Pd4Si (space group P4/nmm), +2.4% shear, axes [100] and [001]; DFT-r2SCAN; average nearest-neighbor distance: 2.473 Å; shortest Pd nearest-neighbour distance: 2.367 Å; longest Pd bond length in the first coordination shell: 2.858 Å
BiSeO (space group I4/mmm); DFT-r2SCAN; calculated E_g (direct): 0.857 eV
ferrocene (C10H10Fe) (space group P2_1/c); DD-r2SCANH; calculated E_g: 7.19 eV
Mn3GaVSe8 (space group R3m); MACE-MPA-0 (machine-learned potential); compression modulus: 35 GPa
Zn2LaBiO6 (space group R-3); DFT-r2SCAN; average volume per atom: 14.3 Å^3/atom
Sr2Cu2MgO2Se2 (space group I4/mmm), pressure: 16 GPa; DFT-r2SCAN; calculated E_g (direct): 2.338 eV
Pb2SnSiSb4 (space group I-4); DFT-HSE06; average volume per atom: 27.7 Å^3/atom
AuIn2 (space group Fm-3m), +1.5% uniaxial strain along [111]; HISS; calculated E_g: 0.00 eV; vs expt.: unstrained AuIn2 (Fm-3m): band gap = 0 eV (a metal, no gap)
HfPd2In (space group P4/mmm); DFT-r2SCAN; elastic modulus C33: 186.0 GPa; elastic modulus C44: 55.76 GPa; ν_H: 0.398; longitudinal sound speed in the polycrystalline material: 4.069 km/s; transverse sound velocity v_t of the polycrystalline aggregate: 1.674 km/s; θ_D from the mean sound velocity: 216.7 K; vs expt.: HfPd2In (Heusler, Fm-3m): Debye temperature = 243 K (ceramic, calorimetric, specific heat)
vacancy-ordered double perovskite rubidium hexachloroplatinate(IV) (space group Fm-3m), biaxial ε_∥ = +0.5%, (001) plane; CHGNet 0.3.0 (machine-learned potential); average volume per atom: 29.3 Å^3/atom; vs expt.: unstrained Rb2PtCl6 (Fm-3m): volume = 26.81 Å³/atom (diffraction)
Ba2PdCu3Ga4 (space group P-4m2); PET-OMat-S (machine-learned potential) (remark: doubtful: it relaxed to a cell whose proportions differ from the given one's by over 8%; without LO-TO splitting); highest phonon wavenumber at q = 0 (without LO–TO splitting): 186 cm-1
CdHg4S2Se3 (space group Imm2); PET-MAD-S 1.6 (machine-learned potential); Hill shear modulus: 13.09 GPa; VRH-averaged elastic modulus E: 36.08 GPa; ν_H: 0.378; longitudinal sound speed in the polycrystalline material: 3.048 km/s; transverse sound velocity v_t of the polycrystalline aggregate: 1.350 km/s; θ_D from the mean sound velocity: 149.2 K
MgZnSe2 (space group R3m), biaxial ε_∥ = +0.8%, (10-10) plane; DFT-HSE06; average volume per atom: 25.0 Å^3/atom
W2Pt4Ni3 (space group C2/m), -1.2% [100] uniaxial strain; optB86b-vdW; electronic density of states near the Fermi level (within about 0.2 eV): 0.473 states/eV per atom
PdSnSe3 (space group C2/m); rev-vdW-DF2; average electron effective mass: 0.29 mₑ
Pd6BiTe2 (space group I4mm); DFT-PBEsol; formation energy per atom: -0.31 eV per atom
MnSO4 (space group Cmcm), +1.5% shear strain between [010] and [100]; mBJ; net magnetic moment μ: 0.83 μ_B/atom
BaSiO3 (space group P212121), -1.2% biaxial strain in the (001) plane; DFT-HSE06; calculated E_g (direct): 6.602 eV; median of the optical transition energies: 13.27 eV
TaIrCuIn (space group F-43m); PET-OMat-S (machine-learned potential); compression modulus: 190 GPa
Y5ZrZn6 (space group Immm); r2SCAN+D3(BJ) (remark: doubtful: it includes the strain energy of another functional's geometry); formation energy per atom: -0.36 eV per atom
L21 NbRu2Al; BLYP; formation energy per atom: -0.66 eV per atom
HfNiC2 (space group P4/nmm); DFT-PBEsol (remark: without LO-TO splitting); highest phonon wavenumber at q = 0 (without LO–TO splitting): 1238 cm-1
Li3NbS2Se2 (space group Cmm2); DFT-PBEsol; Hill shear modulus: 5.86 GPa; VRH-averaged elastic modulus E: 14.89 GPa; ν_H: 0.270; longitudinal sound speed in the polycrystalline material: 2.753 km/s; transverse sound velocity v_t of the polycrystalline aggregate: 1.545 km/s
TiRhPtZn (space group I-4m2); DFT (LDA) (remark: doubtful: it includes the strain energy of another functional's geometry); formation energy per atom: -0.76 eV per atom